First-principles data

## Sn4SbAs2 [#121]
DFT-r2SCAN results
lattice parameter a: 5.842 angstrom
cell parameter along the c axis: 12.54 angstrom

## TiMn2O6 [#162]
DFT-r2SCAN results
remark: not the ground state
lattice parameter a: 4.788 angstrom
cell parameter along the c axis: 4.307 angstrom
density: 4.928 g/cm³
average nearest-neighbor distance: 1.894 angstrom
mean Mn–neighbor distance (6 nearest neighbors): 1.884 angstrom

## VP4 [#15]
DFT-r2SCAN results
lattice parameter a: 5.243 angstrom
length of lattice vector b: 10.95 angstrom
cell parameter along the c axis: 5.841 angstrom
density: 3.699 g/cm³
average nearest-neighbor distance: 2.234 angstrom
lattice parameter β (conventional cell): 110.6 degrees
experimental value: a = 5.259, b = 10.997, c = 5.879 Å (structure refinement, on the paper's own axes)

## ScClI2 [#12], S atom occupying an I lattice site, 25% S substitution
r2SCAN+D3(BJ) results
lattice parameter a: 6.792 angstrom
length of lattice vector b: 11.79 angstrom
cell parameter along the c axis: 6.907 angstrom
average bond length at the dopant site (2 nearest neighbors): 2.424 angstrom
ΔV_atom/V_atom: -13.94 %

## Sc2CrO6 [#121]
DFT-r2SCAN results
lattice parameter a: 3.854 angstrom
cell parameter along the c axis: 14.12 angstrom
density: 3.768 g/cm³
average nearest-neighbor distance: 1.865 angstrom
mean Sc–neighbor distance (6 nearest neighbors): 2.136 angstrom

## Cs2CaCdI6, film, in (10-10) orientation,, around 7 Å in thickness
DFT-PBEsol results
lattice parameter a: 7.190 angstrom
length of lattice vector b: 8.256 angstrom
average nearest-neighbor distance: 3.148 angstrom
thickness t measured between outermost atomic centres: 4.781 angstrom

## TaO2F [#74]
DFT-r2SCAN results
lattice parameter a: 5.615 angstrom
length of lattice vector b: 7.665 angstrom
cell parameter along the c axis: 5.638 angstrom

## NbCr4Ga [F-43m]
DFT-r2SCAN results
lattice parameter a: 6.796 angstrom

## CoPdGe2Si2 [R3m], Sn substituting for Si (4-fold site), 1 in 8
DFT-r2SCAN results
lattice parameter a: 3.917 angstrom
cell parameter along the c axis: 21.14 angstrom
average bond length at the dopant site (4 nearest neighbors): 2.607 angstrom
ΔV_atom/V_atom: 3.074 %

## hexagonal WS2, Lu atom occupying a W lattice site, sublattice concentration 1/8
rVV10 results
lattice parameter a: 3.284 angstrom
cell parameter along the c axis: 12.35 angstrom
average bond length at the dopant site (6 nearest neighbors): 2.570 angstrom
ΔV_atom/V_atom: 3.283 %

## Nb3Au [Pm-3n], Cr substituting for Nb, 1 in 24
DFT-r2SCAN results
lattice parameter a: 5.208 angstrom
average bond length at the dopant site (14 nearest neighbors): 3.014 angstrom
ΔV_atom/V_atom: -0.494 %

## InAl2P2Sb [#156]
DFT-r2SCAN results
lattice parameter a: 4.098 angstrom
cell parameter along the c axis: 10.24 angstrom
density: 3.929 g/cm³
average nearest-neighbor distance: 2.479 angstrom
shortest interatomic distance: 2.380 angstrom